ordered In0.25Ga0.75N (Pmm2) (under 4 GPa pressure) was studied in DFT-PBEsol, where its calculated Eg equals 1.0 eV. Experiment gives In0.25Ga0.75N (alloy, wurtzite, P63mc) a band gap of 2.71 eV (film, spectroscopic ellipsometry). Within PBEsol+DMFT, RhPt2Al3 intermetallic (P4/mmm) is found to have a calculated Eg of 0.0 eV. the cesium tungsten bromide CsWBr6 (R-3m) (+1.5% biaxial strain parallel to (0001)) was studied in r²SCAN+SOC, where its average volume per atom equals 36 Å³ per atom. Rb2K2Sr3CaAs4 (Fmm2) was studied in DFT-PBEsol, where its electron band mass equals 0.22 m_e.